Calculated properties

crystal, space group, system, functional, remark, result, measured
LaCuOSe, #129, -, MACE-MPA-0 (machine-learned potential), -, heat of formation -2.10 eV atom⁻¹, -
FeB₂, #166, -, r²SCAN, -, volume 7.5 Å³/atom, FeB2 (P6/mmm): volume = 8.12 Å³/atom (diffraction)
TiMnGa, #107, -, r²SCAN, without LO-TO splitting, ω_max(Γ) 329 cm^-1, -
TlK₄CuO₂S, #123, -, r²SCAN, -, heat of formation -1.05 eV atom⁻¹, -
AgHg2AlTe4, I-42m, at 6 GPa, LDA, -, theoretical energy gap 0.37 eV, -
Al5B2P2Sb5, R3m, -, mBEEF, doubtful: it includes the strain energy of another functional's geometry, heat of formation 0.02 eV atom⁻¹, -
W₃Ta₈Mo, #71, under 8 GPa pressure, r²SCAN, -, lattice constant a 4.550 Å; lattice parameter b 6.442 Å; c-axis lattice parameter 13.61 Å; volumetric mass density 17.44 g cm⁻³; mean NN distance 2.764 Å; d_min(W–first shell) 2.768 Å, -
S, Cmme, at 4 GPa, rVV10, -, volume 21.1 Å³/atom, S (Fddd) at ambient pressure: volume = 25.52 Å³/atom (diffraction)
Fe₂Pt₃, #139, -, BLYP, -, density of states N(E) averaged over approximately EF ± 0.2 eV 0.686 states/eV per atom; spin polarization around the Fermi energy -41.23 %; maximum spin magnetic moment on a single atom 3.008 Bohr magnetons, -
Sr₃Ag₂Cu₂P₄, #164, -, optB88-vdW, -, density of states N(E) averaged over approximately EF ± 0.4 eV 0.387 states/eV per atom, -
Ti₂NbGeSi₅, #5, -, PBEsol, -, lowest zone-centre optic mode frequency (negative when imaginary) 123.4 cm^-1; electron-phonon coupling constant λ 0.235; electronic mean free path at room temperature 14.22 nm, -
AuMnO₂, #12, -, r²SCAN, not the ground state, volumetric mass density 9.358 g cm⁻³; mean NN distance 1.969 Å; lattice constant a 5.630 Å; lattice parameter b 2.923 Å; c-axis lattice parameter 6.285 Å; lattice parameter β (conventional cell) 103.1 degrees, -
Pt2Cu2AsPS4, Cm, at 12 GPa, vdW-DF-cx, -, theoretical energy gap 0.00 eV, -
CdZn₅S₄Se₂, #156, -, PBEsol, -, lowest zone-centre optic mode frequency (negative when imaginary) 29.07 cm^-1, -
Sc4MoAl3, I4/mmm, -, PBEsol, -, elastic tensor component C33 132.6 GPa; elastic tensor component C44 79.71 GPa; Voigt-Reuss-Hill Poisson ratio ν_VRH 0.259; longitudinal wave velocity of the polycrystalline aggregate 6.433 km s⁻¹; S-wave velocity of the polycrystalline material 3.668 km s⁻¹; elastic Debye temperature θD 458.2 K, -
Fr₂CsK₃Cl₆, #12, -, r2SCAN+D4+SOC, doubtful, hole effective mass (harmonic mean over directions) 1.736 mₑ, -
WPt, #2, -, r²SCAN, -, electron-phonon coupling constant λ 0.388; electronic mean free path at room temperature 7.322 nm, -
SrCdCu₂As₂, #164, -, r²SCAN, without LO-TO splitting, ω_max(Γ) 192 cm^-1, -
PbCd₃S₄, #8, -, HSE06, -, lattice constant a 15.10 Å; lattice parameter b 4.257 Å; c-axis lattice parameter 6.971 Å; volumetric mass density 5.272 g cm⁻³; mean NN distance 2.563 Å; lattice parameter β (conventional cell) 109.0 degrees, -
NiCu₂, #139, -, optPBE-vdW, -, density of states N(E) averaged over approximately EF ± 0.2 eV 0.680 states/eV per atom; mean Fermi speed 4.399 10⁵ m/s, -
PbSn2ZnS4, Cm, +1.5% biaxial strain in the (100) plane, r²SCAN, -, volume 26.0 Å³/atom, -
NiAs-type PtSn, #194, "(0001) biaxial strain, ε = -0.75%", HISS, without LO-TO splitting, ω_max(Γ) 198 cm^-1, -
Sr₂GaSbO₆, #87, -, LDA, -, mean electronic dielectric constant ε∞ 4.408; long-wavelength index of refraction (isotropic average) 2.099; optical birefringence (extraordinary minus ordinary) 0.005, -
CaNi₄O₈, #166, -1.5% uniaxial strain parallel to [0001], r²SCAN, -, lattice constant a 5.668 Å; c-axis lattice parameter 16.44 Å; volumetric mass density 4.387 g cm⁻³; mean NN distance 1.917 Å; d_min(Ca–first shell) 2.341 Å; longest Ca–X distance (X = first-shell neighbor) 2.341 Å, -